Calculated properties

AlBP2 in P3m1 (+1% uniaxial strain along [1-100]) was studied in DFT-r2SCAN, where its lattice constant a equals 3.533 Å, its c equals 5.981 Å, its density equals 2.578 g/cm3, its ⟨dNN⟩ equals 2.089 Å, its shortest bond length from Al to its first coordination sphere equals 2.263 Å and its maximum first-shell Al–neighbour separation r_max equals 2.374 Å.
Experimentally, unstrained VSb2 (I4/mcm) has a volume of 20.18 Å³/atom (293 K, diffraction). Within DFT (LDA), VSb2 in I4/mcm (-1% biaxial strain in the (110) plane) is found to have a cell volume per atom of 18.9 Å3/atom.
MgZn4S3Te2 in Imm2 (-1% uniaxial strain along [100]) was studied in DFT-r2SCAN, where its lattice constant a equals 4.014 Å, its unit-cell parameter b equals 4.084 Å, its c equals 28.75 Å, its density equals 4.491 g/cm3, its ⟨dNN⟩ equals 2.432 Å and its shortest bond length from Te to its first coordination sphere equals 2.596 Å.
Ca2SbN3 in C2/c was studied in DFT (LDA), where its calculated E_gap equals 1.35 eV.